DFT results

With rev-vdW-DF2, we obtain for TiHf3O8 (Pm-3m) a calculated bandgap energy of 1.55 eV.
With HSE06, we obtain for Al8Ni2Nb (Immm) (+3% biaxial strain in the (100) plane) a calculated bandgap energy of 0.00 eV.
With TASK, we obtain for Ni3Pt4Mn (I4/mmm) a mean density of states in a window of roughly ±0.2 eV centred on EF of 0.831 states/eV per atom, a spin polarization near the Fermi level of -60.74 % and a largest single-site spin moment (m_max) of 4.024 μ_B.
Calculations on ZnPbTe2 (P3m1) with HSE06 yield a calculated bandgap energy of 1.11 eV.
With PBEsol, we obtain for Ru2TbCP (Cmcm) a net spin moment of 1.19 Bohr magnetons per atom.
Calculations on AgSbF4 (P4/mmm) with HSE06 yield an onset of the high-absorption region (α ≥ 10/μm) of 5.430 eV, a reflectance R at λ = 589 nm of 7.350 %, a refractive index n (λ = 589 nm) of 1.744, an optical constant k at λ = 589 nm of 0.000, a refractive index n (λ = 193 nm) of 1.925 and an optical constant k at λ = 193 nm of 0.860.
With PET-OMAD-S+D3(BJ) (machine-learned potential), we obtain for BiSbSe4 (P-1) a mean atomic volume of 25.5 Å³/atom.
With PET-MAD-S 1.6 (machine-learned potential), we obtain for BeCd2Te2Se (Cm) a min. optical phonon freq. at Γ (imag. as negative) of 27.17 1/cm.
Calculations on HgAg2GeSeTe3 (Aem2) (Cm order with 42% unlike pairs) with PBEsol yield a formation energy from the elements of -0.08 eV/atom.
Calculations on Ta2Ru5Co (P4/mmm) with LDA yield a calculated bandgap energy of 0.00 eV.
Calculations on TiPbAs2O8 (C2/m) with HSE06+BSE yield a lowest direct exciton binding energy of 0.872 eV and a BSE refractive index at 589 nm of 2.182.
Calculations on In3Pt7 (C2/m) (+0.8% uniaxial strain along [010]) with PBEsol yield a mean atomic volume of 16.3 Å³/atom.
With SevenNet-0 (machine-learned potential), we obtain for BaSrTiSe4 (P21/m) a mean atomic volume of 31.0 Å³/atom.
Calculations on Al5Cu2Ag2Rh (Cm) with LDA (remark: doubtful: it includes the strain energy of another functional's geometry) yield a formation energy from the elements of -0.32 eV/atom.
With SevenNet-l3i5 (machine-learned potential), we obtain for BiCoRh2 (I4/mmm) a mean atomic volume of 16.1 Å³/atom.
Calculations on C6H6Cl6FeO9Ru2 (P-1) (at 1.5 GPa) with optB88-vdW yield a largest single-site spin moment (m_max) of 3.516 μ_B.
Calculations on AlIrY (P-62m) with PET-OMat-S (machine-learned potential) yield a bulk modulus K of 117 GPa.
Calculations on a two-dimensional (2D) nanosheet of SnS with HSE06@PBE yield an ionization potential of 4.72 eV.
Calculations on Pb3MgSe4 (P-43m) with LDA yield an orientationally averaged effective hole mass (harmonic average) of 0.492 mₑ.
Calculations on Nb5Se4 (I4/m) (+2.25% shear strain between [001] and [100]) with r²SCAN+SOC yield a mean density of states in a window of roughly ±0.2 eV centred on EF of 0.516 states/eV per atom.
With HSE06, we obtain for Zn2Be2HgSTe4 (P1) a calculated bandgap energy of 2.44 eV.
With r²SCAN+D3(BJ), we obtain for C10H9N3 (P-1) (at 1 GPa) a mean atomic volume of 9.0 Å³/atom. As measured, C10H9N3 (P-1) at ambient pressure has a volume of 10.40 Å³/atom (200 K, diffraction).
Calculations on FePdSrAs2 (F222) with HSE06 yield a calculated bandgap energy of 0.00 eV.
With rev-vdW-DF2, we obtain for GaTlSSe (P3m1) a mean atomic volume of 26.0 Å³/atom.